Computed values

## zircon (ZrSiO₄)
HSE results
magnetic moment: 0.00 μB per atom

## K₃VO₃ in C2/m
r2SCAN+U results
maximum on-site magnetic moment: 1.27 μ_B
μ_0M_s: 0.00 T
FM stabilisation energy against the most favourable competing order: -32 meV per magnetic atom

## triclinic CoV₂O₆
r2SCAN+U results
B_0: 100 GPa

## willemite-type Zn₂GeO₄
HSE results
enthalpy of formation: -1.67 eV per atom

## PbCd(BO3)2 in R-3
r2SCAN+rVV10 results
theoretical smallest direct gap: 2.39 eV

## ZrSn2Se4 in Pbam
r²SCAN results
enthalpy of formation: -0.91 eV per atom

## Bi₃AsTe₃ in P2₁/m
r²SCAN results
r2SCAN λ_ep at 0.1 e⁻/atom doping: 0.81
logarithmic average phonon frequency ω_log at a doping of 0.1 electrons per atom in r2SCAN: 6.0 meV
r2SCAN superconducting transition temperature from anisotropic theory with 0.1 added electrons per atom: 3.7 K
r2SCAN superconducting transition temperature at a doping of 0.1 electrons per atom: 3.3 K

## CuBe4O5 in C2
r2SCAN+U results
minimum optical vibrational frequency: 104 cm-1

## Te₂O₅ in P2₁2₁2
HSE results
magnetic moment: 0.00 μB per atom

## CuAl₂ in Cmce
r2SCAN+rVV10 results
magnetic moment: 0.00 μB per atom

## Na₂ScIn₃Te₆ in R3̄m, spin-orbit: if heavy
Ziman's formula (on r2SCAN's electron-phonon coupling, with PBEsol's spin-orbit correction) results
r2SCAN phonon-limited temperature coefficient of resistivity α at 300 K with any correction for spin-orbit coupling: 0.342 % per K

## WMoS₄ in Pmma, temperature: 300, carriers: electrons, doping: 19
AMSET in r2SCAN with spin-orbit coupling results
n-type Seebeck coefficient S (10¹⁹ cm⁻³, 300 K, AMSET): -386 uV/K

## LiAgSb in F4̄3m, (110) face
r²SCAN results
specific surface energy: 0.65 J/m^2

## Zn(IO₃)₂ in P2₁/c
r2SCAN+rVV10 results
B_0: 35 GPa
observed: Zn(IO3)2 (P21): bulk modulus = 21.6 GPa (powder, high-pressure X-ray diffraction)

## TeO₂ in Pbca
r²SCAN results
electron effective mass m*: 0.90 m_e

## Mg₁₂Ti₃CO₁₃N in P3m1
r²SCAN results
enthalpy of formation: -2.75 eV per atom